* CaCN$_{2}$ in R-3m: HSE06@PBE theoretical bandgap energy 4.84 eV
* BeTe in F-43m, +1% uniaxial strain along [111]: GW (G₀W₀@PBE) theoretical bandgap energy 2.72 eV [experiment: unstrained BeTe (zincblende, F-43m): band gap = 2.7 eV]
* CaCd2P2 in C2/m: HSE06@PBE theoretical bandgap energy 1.67 eV [experiment: CaCd2P2 (P-3m1): band gap = 1.58 eV (powder, photoluminescence)]
* gallium aluminum nitride Ga$_{2}$AlN$_{3}$ in I-4m2: hybrid DFT (HSE06) theoretical bandgap energy 3.77 eV [experiment: Ga2AlN3 (alloy, P63mc): band gap = 4.09 eV (film, photoluminescence peak)]